{"compound": "orthorhombic hafnium zirconium zinc nitride HfZrZnN", "space_group": "Cmcm", "method": "r2SCAN meta-GGA", "volume per atom [A^3/atom]": 15.3}
{"compound": "RhIn2", "space_group": "Fm-3m", "method": "DFT (PBE)", "volume per atom [A^3/atom]": 21.8}
{"compound": "rhombohedral In₂GeP₂", "space_group": "R3m", "method": "r2SCAN meta-GGA", "volume per atom [A^3/atom]": 25.1}
{"compound": "trigonal intermetallic Zr₃Re₄Os₅", "space_group": "P3m1", "method": "r2SCAN meta-GGA", "volume per atom [A^3/atom]": 16.5}
{"compound": "tetragonal barium gold mercury antimonide Ba₄AuHgSb₂", "space_group": "P4/mmm", "method": "r2SCAN+rVV10", "volume per atom [A^3/atom]": 35.3}
{"compound": "trigonal LiSbSe₂", "space_group": "P-3m1", "method": "r2SCAN+D4", "volume per atom [A^3/atom]": 22.8}
{"compound": "MgGa2N2", "space_group": "R-3m", "method": "PBE0", "volume per atom [A^3/atom]": 11.6}
{"compound": "tetragonal intermetallic ThPb", "space_group": "I4₁/amd", "method": "r2SCAN+rVV10", "volume per atom [A^3/atom]": 30.2, "experimental value": "volume = 29.15 Å³/atom (diffraction)"}